Calculated properties

HSE06 predicts that TbMnO3 (Pnma) (on the r2SCAN+rVV10 structure) (remark: on the structure from r²SCAN+rVV10, of the electrons alone, at long wavelengths) has an optical refractive index of 2.23 and a linear birefringence of 0.0952.
r²SCAN with independent particles and HSE06's gap, at 589 nm gives wurtzite BeO (P63mc) (on the r2SCAN structure) an optical refractive index of 1.69 and a linear birefringence of 0.0135. Experimentally, it has a refractive index of 1.73 and a size of the birefringence of 0.015 (bromellite, at 589 nm).
r2SCAN gives perovskite barium zirconium sulfide (using the r2SCAN-rVV10 relaxed structure) (remark: of the electrons alone, at long wavelengths) an optical refractive index of 2.87 and a linear birefringence of 0.0229.
r2SCAN gives antimonselite (antimony selenide) (crystal structure from r2SCAN with D4 dispersion) (remark: of the electrons alone, at long wavelengths) an optical refractive index of 3.81 and a linear birefringence of 1.12. When it is measured, the refractive index is 4.05 (at 1550 nm, crystalline state, ellipsometry).
RPBE predicts that La2Ti2O7 (P21) (remark: of the electrons alone, at long wavelengths) has an optical refractive index of 2.30 and a linear birefringence of 0.141.
PBE predicts that antifluorite magnesium germanide (Fm-3m, #225) (remark: of the electrons alone, at long wavelengths) has an optical refractive index of 4.11 and a linear birefringence of 0.000. When it is measured, the refractive index is 3.73.
revPBE gives perovskite samarium scandate (remark: of the electrons alone, at long wavelengths) an optical refractive index of 2.19 and a linear birefringence of 0.0634. In the lab, SmScO3 (Pnma) shows a refractive index of 2.07 (film, ellipsometry at 400 nm).
PBE predicts that Ba5Ta4O15 (P-3m1, #164) (remark: of the electrons alone, at long wavelengths) has an optical refractive index of 2.17 and a linear birefringence of 0.119.
r²SCAN0 predicts that double perovskite strontium yttrium niobate (remark: of the electrons alone, at long wavelengths) has an optical refractive index of 1.96 and a linear birefringence of 0.00841.
r2SCAN predicts that α-potassium nitrate (using the r2SCAN-rVV10 relaxed structure) (remark: of the electrons alone, at long wavelengths) has an optical refractive index of 1.46 and a linear birefringence of 0.167. In experiments on KNO3 (Pnma), the refractive index is 1.335 (at 589 nm, lower of two listed indices) and the size of the birefringence is 0.172 (niter, single crystal, at 589 nm).
PBE+D3 predicts that CsCl-type thallium bromide (Pm-3m, #221) (remark: D3 may have made this false; of the electrons alone, at long wavelengths) has an optical refractive index of 2.36 and a linear birefringence of 0.000. Measurements on it find a refractive index of 2.384 (CsCl type, at 650 nm).
r2SCAN gives columbite-type calcium metaniobate (remark: of the electrons alone, at long wavelengths) an optical refractive index of 2.09 and a linear birefringence of 0.122. When CaNb2O6 (Pbcn) is measured, the refractive index is 2.1 (fersmite, single crystal, middle principal value).
r²SCAN+rVV10 predicts that BiTeI (bismuth telluroiodide) (P3m1, #156) (remark: of the electrons alone, at long wavelengths) has an optical refractive index of 3.25 and a linear birefringence of 0.749.
revPBE+D3 predicts that 7M weberite calcium pyrotantalate (remark: of the electrons alone, at long wavelengths) has an optical refractive index of 2.15 and a linear birefringence of 0.0157.
r²SCANh gives BaGa2Si2O8 (C2/c) (remark: of the electrons alone, at long wavelengths) an optical refractive index of 1.62 and a linear birefringence of 0.0165.
PBE gives (NH4)6Sb4(SO4)3F12 (P3, #143) (remark: it relaxed far from the starting structure; of the electrons alone, at long wavelengths) an optical refractive index of 1.59 and a linear birefringence of 0.0162.